Simulation summary

Formula & Space group & System & lab value & Functional & Remark & Result \\
\hline
TiNb2CN2 & I4/mmm & (110) surface, 6.5 Å film & - & EV93 & - & work function 2.54 eV \\
CuIrIn4 & P4/mmm & - & - & HSE06 & doubtful & energy of mixing from IrIn2 and CuIn2 in the Fm-3m structure -17.33 meV/atom \\
TaW4N5 & P-6m2 & neutral Ta vacancy, 40-atom cell & - & HSEsol & - & density of states within about 0.4 eV of the Fermi level 0.344 states/eV per atom \\
VCr2Mn3 & P4/mmm & Mo substituting for Cr, 1 in 8 & - & PBEsol & - & substitution energy 0.33 eV \\
ScGa$_2$In$_3$N$_6$ & Pmm2, No. 25 & - & - & PBEsol & - & volume 13.8 Å³ per atom \\
Sc$_2$Sr$_2$O$_5$ & C2/m, No. 12 & - & - & HISS & - & computed band gap 6.04 eV \\
YAuO & P4/nmm & (100) surface, 7.6 Å film & - & r2SCAN & - & surface energy 1.04 J/m² \\
K2AgNiBr6 & R-3 & (10-10) surface, 4.2 Å film & - & SevenNet-0 (machine-learned potential) & - & surface energy 0.02 J/m² \\
In3Sn & Pm-3m & - & - & r2SCAN & - & formation energy 0.06 eV per atom \\
TiPo & P63/mmc & (11-20) surface, 3.7 Å film & - & TM & - & work function 3.75 eV \\
rutile TiO$_2$ & P4$_2$/mnm, No. 136 & - & volume 10.39 Å³/atom (300 K, diffraction) & SevenNet-l3i5 (machine-learned potential) & - & volume 10.7 Å³ per atom \\
CsBe2I5 & C2 & Te substituting for I (site 1 of 3), 1 in 20 & - & PBEsol & - & substitution energy 2.09 eV \\
CuPt$_3$Sc$_2$Si$_4$ & P-4m2, No. 115 & silver atom occupying a platinum lattice site (12-fold site), substitution level 1/12 & - & PBEsol & - & density of states within about 0.4 eV of the Fermi level 0.432 states/eV per atom \\
In$_5$NiCo$_4$(110) slab & P4/mmm, No. 123 & slab thickness = 6.5 Å & - & PBEsol & - & density of states within about 0.2 eV of the Fermi level 1.025 states/eV per atom; spin polarisation near the Fermi level -39.72 %; largest spin moment on one atom 0.613 μB \\
Hf$_2$Ag$_3$CuP$_4$ & Cm, No. 8 & - & - & PET-OMat-S (machine-learned potential) & - & formation energy -0.44 eV per atom \\
Ni$_3$PdCo$_3$ & R3, No. 146 & neutral palladium monovacancy, supercell size: 28 atoms & - & r2SCAN & - & mean outward shift of the defect site's first shell of neighbours -0.082 Å; largest shift of a host atom 0.110 Å \\